DFT results

AuAlTe2 (I-42d)
functional: HSE
calculated bandgap: 1.19 eV

Lu2SiBr2 (P-3m1)
functional: HSE
calculated bandgap: 0.30 eV

Ti2TaPd (P4/mmm)
functional: r²SCAN
calculated bandgap: 0.00 eV

Li4Sr3CaAs4 (P63mc)
functional: HSE
calculated bandgap: 1.71 eV

NaBiCr2O8 (I-4m2)
functional: G0W0 with spin-orbit coupling
calculated bandgap: 3.98 eV

stibiotantalite (TaSbO4)
functional: an optimally tuned hybrid with spin-orbit coupling
calculated bandgap: 4.55 eV
expt.: band gap = 3.7 eV (powder, diffuse reflectance)

NaPbSbS3 (Cm)
functional: HSE
calculated bandgap: 1.22 eV

NaThRuH6 (F-43m)
functional: GGA-PBEsol
calculated bandgap: 0.00 eV